Calculated properties

Al2 As1 P1 (P-4m2, no. 115) / PBE0 / computed bandgap 2.75 eV
Sr2Cl3I (P-6m2) / HSE06@PBE / computed bandgap 3.94 eV
Cs2SnI3Cl3 (Fmm2) / B3LYP / computed bandgap 1.99 eV
Ag1 Al3 Co1 Ni1 (P3m1, no. 156), (11-20) slab, film 4.2 angstroms in thickness / GGA-PBE / computed bandgap 0.00 eV
BaPbTi2O6 (I4mm) / HSE / computed bandgap 3.75 eV
Lu1 Ni2 Sb2 Sc1 (R3m, no. 160), (11-20) slab, film 4.3 angstroms in thickness / GGA-PBE / computed bandgap 0.32 eV
Hf1 S3 Te1 Zr1 (Cm, no. 8), 2D form, number of layers: 2 / DFT-LDA / computed bandgap 0.00 eV
Ga1 Se1 (P-6m2, no. 187), 2D form, number of layers: 3 / HSE06@PBE / computed bandgap 1.93 eV; vs lab value: Ga1 Se1 (single tetralayer (Se-Ga-Ga-Se), P-6m2): optical gap = 3.3 eV (monolayer, cathodoluminescence)
Br2 Mg1, 2D form / HSE / computed bandgap 6.11 eV
CdI2-type NiO2, 2D form, number of layers: 2 / PBE+D3(BJ) / computed bandgap 1.00 eV
Au1 W1 (Pm-3m, no. 221) / DFT-LDA / computed bandgap 0.00 eV
Li1 P5 (Pna21, no. 33), (100) slab, film 15.8 angstroms in thickness / HSE (remark: doubtful: the cells may differ in a second way, such as a distortion that only some of them made, so their differences needn't come from the stated change) / computed bandgap 1.43 eV
Nb5 V2 (C2/m, no. 12) / GGA-PBEsol / computed bandgap 0.00 eV
C (R-3m, no. 166), 2D form, number of layers: 5 / HSEsol / computed bandgap 0.00 eV; vs lab value: C (graphene, P6/mmm): band gap = 0.0 eV (monolayer)
HfZr5Au2Ag (Fmm2), (100) surface, 9.2 Å film / r²SCAN / computed bandgap 0.00 eV
Al1 In4 Sb5 (Cm, no. 8) / r²SCAN / computed bandgap 0.37 eV
As1 P1 Ru2 (Pmn21, no. 31), (100) slab, film 4.8 angstroms in thickness / GGA-PBE / computed bandgap 0.00 eV
Ni1 Zn1, (110) slab, around 12 angstroms thick, outermost zinc swapped out for manganese / GGA-PBE / computed bandgap 0.00 eV
Sc2AlN3 (I4/mmm) / PBE+rVV10L / computed bandgap 0.25 eV
zinc-blende CdTe / HSE / computed bandgap 1.42 eV; vs lab value: band gap = 1.5 eV (bulk)
Ga1 Sb1, (110) slab, ≈11-Å-thick layer / SCAN / computed bandgap 0.46 eV
tetragonal ZrO2, (100) slab, film 7.2 angstroms in thickness / GGA-PBE / computed bandgap 3.54 eV; vs lab value: bulk ZrO2 (tetragonal, P42/nmc): band gap = 5.8 eV
Al1 As2 Ga1 In2 Sb2 (Pmm2, no. 25) / RPBE / computed bandgap 0.00 eV
NaCuO2 (C2/m) / GW (G0W0 from PBE) / computed bandgap 2.09 eV